Simulation summary

According to GFN1-xTB (tight binding), PtS (platinum(II) sulfide) (P42/mmc) (-2.4% biaxial strain in the (110) plane, other dimensions held) (remark: doubtful: it relaxed to a cell whose proportions differ from the given one's by over 8%; without LO-TO splitting) has a highest phonon wavenumber at q = 0 (without LO–TO splitting) of 419 1/cm.
According to HISS, NbRh (P4/mmm) (+1.2% shear strain between [100] and [001]) (remark: without LO-TO splitting) has a highest phonon wavenumber at q = 0 (without LO–TO splitting) of 231 1/cm.
According to HSE, BiSbO4 (I41/a) (on the lattice of BiVO4) (remark: without LO-TO splitting) has a highest phonon wavenumber at q = 0 (without LO–TO splitting) of 785 1/cm. In the lab, unstrained BiSbO4 (C2/c) shows a highest zone-centre phonon of 783 cm⁻¹ (powder, Raman).
At the MACE-MPA-0 (machine-learned potential) level, SrCu2SiSSe3 (P1) (remark: without LO-TO splitting) shows a highest phonon wavenumber at q = 0 (without LO–TO splitting) of 434 1/cm.